{"formula": "MnCr3", "sg": "P4/mmm", "xc": "DFT-r2SCAN", "magnetic moment at the Mn site [μB]": 3.60}
{"formula": "Cs2KNaTe2", "sg": "Ibam", "xc": "r2SCAN+rVV10", "Te 5p orbital occupancy per atom": 5.3, "centre of gravity of the occupied Te 5p states with respect to the top of the valence band [eV]": -0.47}
{"formula": "ZrVAl", "sg": "Imma", "xc": "DFT-r2SCAN", "Zr 4d orbital occupancy per atom": 3.0, "centroid of the occupied Zr 4d PDOS (EF = 0) [eV]": -1.59, "V 3d orbital occupancy per atom": 3.9, "centroid of the occupied V 3d PDOS (EF = 0) [eV]": -1.37, "Al 3p orbital occupancy per atom": 2.5, "centroid of the occupied Al 3p PDOS (EF = 0) [eV]": -2.60}
{"formula": "In4BaTe7", "sg": "Pmn2_1", "xc": "r2SCAN+rVV10", "mean atomic volume [Å³/atom]": 37.2}
{"formula": "NdAgRbCl5", "sg": "C2/c", "xc": "r2SCAN+rVV10", "hole effective mass mh* at 2° from the (100) normal [m₀]": 3.1, "hole mass along the b-axis [m₀]": 3.7, "m* of holes at 2° from the c-axis [m₀]": 5.5}
{"formula": "CsSb2F7", "sg": "C2/c", "xc": "DFT-r2SCAN", "mean atomic volume [Å³/atom]": 18.8, "measured": "volume = 18.57 Å³/atom (diffraction)"}
{"formula": "La3Pt4Ga7", "sg": "C2/m", "xc": "DFT-r2SCAN", "Im ε_inter at ħω = 0.5 eV": 76, "Im ε_inter at ħω = 0.75 eV": 60, "Im ε_inter at ħω = 1 eV": 47, "Im ε_inter at ħω = 1.25 eV": 41, "Im ε_inter at ħω = 1.5 eV": 31, "Im ε_inter at ħω = 2 eV": 21}
{"formula": "GaPt4V5", "sg": "P4/mmm", "xc": "DFT-r2SCAN", "free-carrier plasma frequency [eV]": 3.22, "root mean square (RMS) electron velocity on the Fermi surface [×10⁵ m/s]": 3.12, "resistivity–mean free path product (ρλ) [×10⁻¹⁶ Ω m²]": 16.1, "minimum plasma energy ħω_p [eV]": 1.95, "ħω_p (max) [eV]": 3.69, "electrical resistivity times electron mean free path (ρ·λ) for transport along the best axis [×10⁻¹⁶ Ω m²]": 12.3}